{"formula": "MoS3SeW", "case": "freestanding sheet", "xc": "SCAN", "calculated widest gap near the Fermi level [eV]": 1.750, "calculated gap between filled and empty levels [eV]": 1.750}
{"formula": "CdTe", "sg": "I-4m2", "case": "neutral Cd vacancy, under +0.75% of biaxial strain in the (001) plane, 32-atom cell", "experiment": "undoped CdTe (F-43m): band gap 1.47 eV (300 K)", "xc": "LAK", "calculated widest gap near the Fermi level [eV]": 1.433, "calculated gap between filled and empty levels [eV]": 0.000}
{"formula": "tin(IV) nitride", "sg": "P31c, no. 159", "experiment": "Sn3N4 (Fd-3m): band gap 1.6 eV (powder, soft X-ray absorption and emission spectroscopy)", "xc": "GGA-PBE", "calculated widest gap near the Fermi level [eV]": 0.326, "calculated gap between filled and empty levels [eV]": 0.326}
{"formula": "Cd3ZnTe4", "sg": "Amm2", "xc": "r2SCAN meta-GGA", "calculated widest gap near the Fermi level [eV]": 1.158, "calculated gap between filled and empty levels [eV]": 1.158}
{"formula": "Ba2O6PbTi", "sg": "P4mm, no. 99", "xc": "GGA-PBEsol", "calculated widest gap near the Fermi level [eV]": 0.837, "calculated gap between filled and empty levels [eV]": 0.837}
{"formula": "defect chalcopyrite ZnGa2S4", "sg": "I-4", "case": "neutral S interstitial, 35-atom cell", "xc": "PW91", "calculated widest gap near the Fermi level [eV]": 1.827, "calculated gap between filled and empty levels [eV]": 1.827}
{"formula": "CdCs2F6Pb", "sg": "Fm-3m, no. 225", "xc": "DFT-LDA", "calculated widest gap near the Fermi level [eV]": 3.454, "calculated gap between filled and empty levels [eV]": 3.454}
{"formula": "GaIn3P4", "sg": "P-43m, no. 215", "case": "Pb dopant on a Ga site (Pb_Ga), 1 in 4", "experiment": "In0.75Ga0.25P (P63mc): band gap 1.6 eV (nanostructure, 10 K, photoluminescence assigned to band-to-band emission)", "xc": "GGA-PBEsol", "remark": "doubtful", "calculated widest gap near the Fermi level [eV]": 0.333}
{"formula": "Ge2HfO8Zr", "sg": "P422, no. 89", "case": "neutral Zr-on-Ge antisite defect (Zr_Ge), 24-atom cell", "xc": "GGA-PBEsol", "calculated widest gap near the Fermi level [eV]": 3.539, "calculated gap between filled and empty levels [eV]": 3.539}
{"formula": "Al2AsSb", "sg": "R3m, no. 160", "case": "neutral As-on-Sb antisite defect (As_Sb), 28-atom cell", "xc": "GGA-PBE", "calculated widest gap near the Fermi level [eV]": 0.491, "calculated gap between filled and empty levels [eV]": 0.491}
{"formula": "Ge3N8Sn3", "sg": "R3, no. 146", "xc": "HSE06+D3(BJ)", "calculated widest gap near the Fermi level [eV]": 1.990, "calculated gap between filled and empty levels [eV]": 1.990}
{"formula": "MgO2Zn", "sg": "P3m1, no. 156", "experiment": "MgO2Zn (alloy, P63mc): band gap 4.5 eV (film)", "xc": "r²SCAN+D3(BJ)", "calculated widest gap near the Fermi level [eV]": 2.342, "calculated gap between filled and empty levels [eV]": 2.342}
{"formula": "SSeZn2", "sg": "P-4m2, no. 115", "case": "neutral Zn-on-Se antisite defect (Zn_Se), 32-atom cell", "xc": "GGA-PBE", "calculated widest gap near the Fermi level [eV]": 1.174, "calculated gap between filled and empty levels [eV]": 1.174}
{"formula": "CdZn3O4", "sg": "P3m1", "experiment": "CdZn3O4 (alloy, P63mc): band gap 2.46 eV (film, near-band-edge luminescence)", "xc": "r²SCAN+rVV10", "calculated widest gap near the Fermi level [eV]": 0.406, "calculated gap between filled and empty levels [eV]": 0.406}
{"formula": "Cd3S2Se", "sg": "P3m1", "xc": "HSE06@PBE", "calculated widest gap near the Fermi level [eV]": 1.457, "calculated gap between filled and empty levels [eV]": 1.457}
{"formula": "AlInN2", "sg": "P3m1, no. 156", "case": "P dopant on a N site (P_N) (next to 3 Al and 1 In), 1 in 18", "experiment": "Al0.5In0.5N (alloy, wurtzite, P63mc): optical gap 2.56 eV (film, sputtered on sapphire, degenerate n-type 10^20-10^21 cm-3, Burstein-Moss shifted)", "xc": "HSE06@PBE", "calculated widest gap near the Fermi level [eV]": 2.023, "calculated gap between filled and empty levels [eV]": 2.023}
{"formula": "GaSc2N3", "sg": "P3m1", "case": "neutral Ga vacancy (site 1 of 2), 36-atom cell", "xc": "GGA-PBE", "calculated widest gap near the Fermi level [eV]": 1.070, "calculated gap between filled and empty levels [eV]": 0.188}
{"formula": "C5Si4Sn", "sg": "R3m, no. 160", "xc": "HSE06@PBE", "calculated widest gap near the Fermi level [eV]": 1.939, "calculated gap between filled and empty levels [eV]": 1.939}
{"formula": "Hf3O8Zr", "sg": "P-42m, no. 111", "xc": "HSE06 hybrid DFT", "calculated widest gap near the Fermi level [eV]": 6.061, "calculated gap between filled and empty levels [eV]": 6.061}
{"formula": "GeSi3", "sg": "Cmcm", "case": "neutral Si-on-Ge antisite, 32-atom cell", "xc": "HSE06@PBE", "calculated widest gap near the Fermi level [eV]": 1.041, "calculated gap between filled and empty levels [eV]": 1.041}
{"formula": "Mg4SnSiO8", "sg": "P2/m", "case": "neutral Si-on-Mg antisite (6-fold site), 28-atom cell", "xc": "HSE06@PBE", "calculated widest gap near the Fermi level [eV]": 3.085, "calculated gap between filled and empty levels [eV]": 2.080}
{"formula": "GeO8SiZr2", "sg": "I-4, no. 82", "case": "neutral vacant Zr site (Va_Zr) (site 2 of 2), 24-atom cell", "xc": "PBE0", "calculated widest gap near the Fermi level [eV]": 2.582, "calculated gap between filled and empty levels [eV]": 0.000, "net spin moment of the cell [μB]": 4, "largest spin moment on one atom [μB]": 0.686}
{"formula": "Cd3S8Zn5", "sg": "P3m1, no. 156", "xc": "HSE06 hybrid DFT", "calculated widest gap near the Fermi level [eV]": 2.334, "calculated gap between filled and empty levels [eV]": 2.334}
{"formula": "As3Be4Ca2P", "sg": "P1, no. 1", "xc": "PBE+D3", "calculated widest gap near the Fermi level [eV]": 0.619, "calculated gap between filled and empty levels [eV]": 0.619}
{"formula": "Ge3Si", "sg": "P3m1, no. 156", "xc": "rSCAN", "calculated widest gap near the Fermi level [eV]": 0.334, "calculated gap between filled and empty levels [eV]": 0.334}
{"formula": "beta-manganese pyrovanadate", "sg": "C2/m, no. 12", "case": "Cu dopant on a Mn site (Cu_Mn), 1 in 6", "experiment": "undoped Mn2V2O7 (beta, monoclinic thortveitite-like, C2/m): band gap 1.75 eV (powder, UV-vis diffuse reflectance)", "xc": "GGA-PBE", "calculated widest gap near the Fermi level [eV]": 0.278, "calculated gap between filled and empty levels [eV]": 0.000}
{"formula": "2H-tungsten diselenide", "case": "neutral Cu interstitial (Cu_i), 24-atom cell", "experiment": "undoped WSe2 (layer-type, P63/mmc): band gap 1.2 eV", "xc": "GGA-PBEsol", "calculated widest gap near the Fermi level [eV]": 0.442, "calculated gap between filled and empty levels [eV]": 0.000}
{"formula": "HfO8Si2Zr", "sg": "I-4, no. 82", "case": "Ge dopant on a Si site (Ge_Si) (site 1 of 2), 1 in 4", "xc": "HSE06@PBE", "calculated widest gap near the Fermi level [eV]": 6.322, "calculated gap between filled and empty levels [eV]": 6.322}
{"formula": "HfO6Pb2Ti", "sg": "P4mm, no. 99", "xc": "r²SCAN+rVV10", "calculated widest gap near the Fermi level [eV]": 2.847, "calculated gap between filled and empty levels [eV]": 2.847}
{"formula": "AlGaO3", "sg": "R3c, no. 161", "case": "neutral vacant Al site (Va_Al), 40-atom cell", "experiment": "AlGaO3 (alloy, R-3c): band gap 6.45 eV (film, XPS energy-loss onset)", "xc": "r²SCAN+D3(BJ)", "calculated widest gap near the Fermi level [eV]": 3.686, "calculated gap between filled and empty levels [eV]": 0.000}
{"formula": "3C-silicon carbide", "sg": "F-43m, no. 216", "case": "In dopant on a Si site (In_Si), 1 in 27", "experiment": "undoped SiC (3C, F-43m): band gap 2.2 eV (298 K)", "xc": "PBE0", "calculated widest gap near the Fermi level [eV]": 1.947, "calculated gap between filled and empty levels [eV]": 0.000}
{"formula": "NbO5Sb", "sg": "Cc, no. 9", "xc": "AM05", "calculated widest gap near the Fermi level [eV]": 2.081, "calculated gap between filled and empty levels [eV]": 2.081}